| Crystal | Space group | System | Functional | Remark | Result | experiment |
|---|---|---|---|---|---|---|
| orthorhombic Ni2Pt3RuW2 | Fmmm | - | optB86b-vdW | doubtful: it includes the strain energy of another functional's geometry | enthalpy of formation -0.1 eV per atom | - |
| monoclinic MoHfS4 | Pm | - | r²SCAN+D3(BJ) | without LO-TO splitting | top zone-centre optical mode 397 cm-1 | - |
| hexagonal MoN | P6_3/mmc | -0.75% [0001] uniaxial strain | DFT (r2SCAN) | - | mean atomic volume 10 Å³ per atom | unstrained MoN (P63mc): volume = 10.01 Å³/atom (diffraction) |
| hexagonal SnCoAg2 | P6_3/mmc | same cell size and shape as Mg2CoSn | hybrid DFT (HSE06) | - | calculated Eg 0.0 eV | - |
| tetragonal ZnGeAs2 | P-4m2 | - | DFT (r2SCAN) | without LO-TO splitting | top zone-centre optical mode 283 cm-1 | ZnGeAs2 (I-42d): highest zone-centre phonon = 276 cm⁻¹ (room-temperature micro-Raman) |
| trigonal Al3Ga2InAs6 | P3m1 | - | DFT (LDA) | doubtful: it includes the strain energy of another functional's geometry | enthalpy of formation -0.3 eV per atom | - |
| rhombohedral AlAuS2 | R-3m | - | DFT (r2SCAN) | - | frequency of the lowest Γ-point optical mode (negative values denote imaginary frequencies) 91.91 cm-1; orientation-averaged phonon thermal conductivity at 300 K 18.62 W m⁻¹ K⁻¹; in-plane (⊥ c) lattice thermal conductivity at 300 K 15.02 W m⁻¹ K⁻¹; c-axis lattice thermal conductivity at 300 K 25.83 W m⁻¹ K⁻¹; directionally averaged lattice thermal conductivity at 300 K without isotope scattering 18.69 W m⁻¹ K⁻¹ | - |
| tetragonal GaAuMg2Sr | I4mm | - | DFT (PBEsol) | - | out-of-plane (c-axis) ρλ product 12.39 10⁻¹⁶ Ω m² | - |
| hexagonal AlNaSi | P-6m2 | - | GAM | - | enthalpy of formation 0.5 eV per atom | - |
| orthorhombic Ta2O5 | Cmmm | - | DFT (PBEsol) | - | mean atomic volume 14 Å³ per atom | Ta2O5 (Pmmm): volume = 12.73 Å³/atom (diffraction) |
| tetragonal WLiRbO4 | I-4 | - | mBJ | - | calculated Eg 6.5 eV | - |
| tetragonal Zn2PdNiAs2 | P-4m2 | - | HSE12s | - | calculated Eg 0.0 eV | - |
| monoclinic ZnAgIn2 | Pm | - | BEEF-vdW | doubtful | mean Fermi velocity ⟨vF⟩ 9.883 10⁵ m/s | - |
| tetragonal AlInSb2 | P-4m2 | (001)-plane biaxial strain: -0.8% | LAK | - | calculated smallest valence-to-conduction band gap at the same k-point 0.771 eV | - |
| tetragonal Pb2SSe | I-42d | - | DFT (LDA) | - | frequency of the lowest Γ-point optical mode (negative values denote imaginary frequencies) -42.06 cm-1 | - |
| tetragonal RbCl2 | I4/mmm | - | optB88-vdW | - | calculated smallest valence-to-conduction band gap at the same k-point 1.997 eV | - |